Simulation summary

When cubic Laves phase GdAl2 is calculated with DFT (r2SCAN), the formation energy is -0.57 eV per atom.
When Cs2SO4 (space group Pnma) is calculated with B3LYP (remark: the highest of several in any direction), the LO phonon at Γ is 1143 cm⁻¹.
When orthorhombic ScSI (space group Pmmn) is calculated with DFT (LDA), the formation energy is -1.70 eV per atom.
We ran HSEsol on NbFeSb (space group F-43m) and found that its formation energy is -0.11 eV per atom.
When spinel ZnCr2Se4 is calculated with B3LYP, the net magnetic moment is 0.86 μB per atom. Measurements on ZnCr2Se4 (Fd-3m) find a saturation moment per atom of 0.82 μB (spinel, in a saturating field, 5 K, magnetometry).
When D022 VAl3 is calculated with HSE06+D3, the net magnetic moment is 0.00 μB per atom.
We ran optB86b-vdW on γ-CuTi-type ZrAg and found that its lattice constant a is 3.468 Å and its lattice constant c is 6.568 Å. Measurements on it find a = 3.47 Å (TiCu type (B11)).
When cubic Rb2TeI6 is calculated with LAK, the lattice constant a is 11.822 Å.
When SnGeS3 (space group P21/c) (on the r2SCAN+rVV10 structure) is calculated with G₀W₀@r2SCAN, plus r2SCAN's shift by spin-orbit coupling, the computed least direct gap is 2.69 eV. Measurements on it find a band gap of 2.23 eV.
When CaMgSiO4 olivine is calculated with SCAN, the formation energy is -3.25 eV per atom. Measurements on it find a formation enthalpy of -540.6 kcal/mol (monticellite, 298 K).
When cubic Y2O3 (space group Ia-3) is calculated with vdW-DF2, the elastic constant C33 is 199 GPa, the elastic constant C44 is 64.3 GPa and the elastic constant C66 is 64.3 GPa. In experiments on it, the C44 is 67 GPa (cubic, single crystal, 298 K).
We ran vdW-DF-cx on zinc-blende AlAs (space group F-43m) and found that its lattice constant a is 5.684 Å. Experimentally, it has a = 5.66 Å (cubic, single crystal, 300 K).
When cubic Nd2Zr2O7 (space group Fd-3m) is calculated with r2SCAN+D4 (remark: without LO-TO splitting), the highest zone-center phonon frequency is 757 cm⁻¹.
We ran r2SCANh on zinc-blende CdSe and found that its computed band gap is 1.56 eV. As measured, CdSe (F-43m) has a band gap of 1.7 eV (sphalerite, 300 K, direct).
We ran vdW-DF-cx on wurtz-kesterite Li2ZnSnSe4 and found that its formation energy is -0.77 eV per atom.
When CuAs2O4 (space group P42/mbc) is calculated with revPBE+D3, the spin moment of Cu is 0.63 μB.